SevenNet-l3i5 (machine-learned potential) predicts that SnCdSb₂ in No. 160 (-4.5% biaxial strain in the (0001) plane, other dimensions held) has a total energy per atom referenced to zero strain of 40.03 meV per atom and a mean biaxial stress (tension positive) of -4.333 GPa. PBEsol gives WMoN2 in P3m1 (P3m1 order with 12% unlike pairs) an atomic volume of 9.9 Å³ per atom. PBE+D3(BJ) predicts that ordered In₀.₂₅Ga₀.₇₅Te₀.₅Se₀.₅ in No. 156 (+1% biaxial strain in the (0001) plane) has an ε⊥ (normal to the (0001) plane) of -0.779 %. CHGNet 0.3.0 (machine-learned potential) gives ordered Ge₀.₂₅Si₀.₇₅ in No. 156 (remark: without LO-TO splitting) a highest phonon wavenumber at q = 0 (without LO–TO splitting) of 375 cm^-1. In experiments on Ge0.25Si0.75 (diamond-type random alloy, Fd-3m), the highest zone-centre phonon is 502 cm⁻¹ (film, 300 K, Raman scattering).